Task: estimate the PBE+U result for bracewellite (CrHO2) (remark: doubtful: it includes the strain energy of another functional's geometry).
Answer: energy relative to the Cmcm structure -17.68 meV/atom

Q: What does DFT-LDA give for marcasite iron disulfide (Pnnm) (-1% biaxial strain in the (001) plane)?
A: The lowest optical phonon at the zone centre (negative if imaginary) is 215.1 cm⁻¹, the mean electronic relative permittivity is 19.62 and the long-wavelength refractive index (mean over directions) is 4.430.
When unstrained FeS2 (Pa-3) is measured, the electronic permittivity is 21.32 (infrared reflectivity oscillator fit) and the refractive index is 3.07.

Task: estimate the DFT (PBEsol) result for Ge7Si9 (Pm) (-1.2% biaxial strain in the (010) plane).
Answer: volume 21 Å³ per atom

Task: estimate the DFT (PBE) result for Ga2Sn2Sr (Imm2).
Answer: density 5.620 g/cm³, mean distance to the nearest neighbour 2.911 Å, lattice constant a 5.032 Å, lattice constant b 5.189 Å, lattice constant c 10.51 Å and mean distance from the Sn site to its first shell of neighbours 2.880 Å

Q: What does DFT (PBE) give for CsCl-type ruthenium aluminide (+2% biaxial strain in the (111) plane)?
A: The density of states within about 0.2 eV of the Fermi level is 0.847 states/eV per atom, the mean Fermi velocity is 5.242 10⁵ m/s, the energy relative to the unstrained cell is 13.47 meV/atom and the mean in-plane stress, positive in tension is 7.768 GPa.

Task: estimate the DFT (PBE) result for LaMnO3 (Pm-3m) (at 2 GPa).
Answer: lattice constant a 3.886 Å, density 6.843 g/cm³, mean distance to the nearest neighbour 2.104 Å and mean distance from the Mn site to its 6 nearest neighbours 1.943 Å
Experiment gives LaMnO3 (pseudocubic distorted perovskite, Pnma) at ambient pressure a density of 6.89 g/cm³ (calculated from crystal structure).

Q: What does GFN1-xTB (tight binding) give for Ge (Ia-3) (at 2 GPa)?
A: The volume is 22 Å³ per atom.
Experiment gives Ge (Fd-3m) at ambient pressure a volume of 22.64 Å³/atom (298 K, diffraction).

Q: What does MACE-MPA-0+D3(BJ) (machine-learned potential) give for BeHgZnTe3 (Cm)?
A: The bulk modulus is 53 GPa.

Task: estimate the r²SCAN+rVV10 result for ordered Hf0.5Zr0.5 (Cmmm).
Answer: volume 22 Å³ per atom

Q: What does DFT-LDA give for face-centered cubic titanium?
A: The density of states within about 0.2 eV of the Fermi level is 1.663 states/eV per atom, the mean Fermi velocity is 3.600 10⁵ m/s, the Drude plasma energy (mean over directions) is 6.125 eV and the resistivity times mean free path, ρλ (mean over directions) is 5.131 10⁻¹⁶ Ω m².
Experimentally, Ti (P63/mmc) has a plasma energy of 2.52 eV (Drude fit by eye to infrared optical constants).

Task: estimate the AM05 result for wurtzite gallium nitride (P6_3mc).
Answer: computed smallest direct gap 1.891 eV
Experiment gives it a band gap of 3.4 eV (wurtzite, at Γ).

Q: What does DFT (PBEsol) give for O6SnSr2Ti (Amm2) (remark: doubtful)?
A: The mean electron effective mass is 1.29 electron masses.

Task: estimate the DFT (PBEsol) result for CaZnGeSb2 (P-6m2).
Answer: density of states within about 0.2 eV of the Fermi level 0.338 states/eV per atom

Task: estimate the GW (G0W0 from LDA) result for B1 lithium chloride.
Answer: computed smallest direct gap 8.861 eV
When it is measured, the band gap is 9.4 eV (NaCl structure).

Q: What does DFT-LDA give for LaY (P-6m2) (at 4 GPa)?
A: The density of states within about 0.2 eV of the Fermi level is 1.448 states/eV per atom.

Q: What does MACE-MPA-0 (machine-learned potential) give for Ba4Zr3HfO12 (P4/mmm)?
A: The volume is 15 Å³ per atom.